formula  space group  system  expt.  theory  remark  result
trigonal Mg3CdZn2Se6  P3m1  shear strain of +3.38% between the [1-100] and [0001] directions  -  revPBE  -  me* 0.14 m_0
trigonal InGaAlN3  P3m1  +0.75% (0001) biaxial strain  -  HSE06@PBE  -  calculated direct band gap 1.606 eV
trigonal ordered MoSe1.5Te0.5  P3m1  under biaxial strain of -2.25% in the (0001) plane, other dimensions fixed  -  PBE+D3(BJ)  -  energy difference ΔE with respect to the unstrained lattice 14.96 meV per atom; mean biaxial stress (tension positive) -5.229 GPa
wurtzite ZnO  P63mc  -2.4% (0001) biaxial strain  unstrained ZnO (P63mc): volume = 11.90 Å³/atom (298 K, diffraction)  DFT-PBEsol  -  atomic volume 11.5 Å³/atom
ScSbSeTe2  -  2D slab, in-plane strain: -2.4%, biaxial  -  DFT-PBEsol  -  avg. NN distance rNN 2.847 Å; thickness t measured between outermost atomic centres 6.993 Å; shortest Se nearest-neighbour distance 2.819 Å; first-shell Se bond distance (max.) 2.997 Å
tetragonal SrPbTi2O6  P4/mmm  under uniaxial strain of -1% in the [001] direction  -  DFT-PBE  -  energy difference ΔE with respect to the unstrained lattice 0.984 meV per atom; stress along the uniaxial loading direction (positive for tension) -2.491 GPa
trigonal MgCd2ZnS4  P3m1  -  -  DFT-r2SCAN  -  calculated band gap 2.15 eV
orthorhombic TiW  Cmmm  under uniaxial strain of -3% in the [010] direction  -  DFT-PBEsol  -  atomic volume 15.5 Å³/atom
monoclinic Pd3Ir  C2/c  -  -  DFT-PBEsol  -  atomic volume 14.3 Å³/atom
Bi2S3  -  2D slab, in-plane strain: +2%, biaxial  -  DFT (LDA)  -  hole conductivity effective mass (directional harmonic mean) 0.917 m_0; energy difference ΔE with respect to the unstrained lattice 5.695 meV per atom; mean in-plane stress (σxx + σyy)/2 (negative in compression) 1.827 N/m
TiVGe4  F222  +3% uniaxial strain along [010]  -  DFT (LDA)  -  average DOS within approximately ±0.2 eV of the Fermi level 0.490 states/eV per atom
monoclinic Ge6SSe3Te2  C2/m  -  -  DFT-PBEsol  -  enthalpy of formation -0.18 eV/atom
tetragonal TaWCo6  P4/mmm  constrained to the TaWRu6 lattice  -  TPSS  -  average DOS within approximately ±0.2 eV of the Fermi level 0.662 states/eV per atom; spin polarization near EF -73.09 %; maximum local spin moment 0.707 μ_B
rhombohedral NaInO2  R-3m  under uniaxial strain of +2% in the [11-20] direction  -  DFT-PBEsol  doubtful  hole conductivity effective mass (directional harmonic mean) 1.585 m_0
Hg5S2Se2Te  C222  -  -  Stillinger-Weber (force field)  -  B0 55 GPa
YSi2TaO8  I-4m2  -  -  HSE06@PBE  -  calculated direct band gap 5.522 eV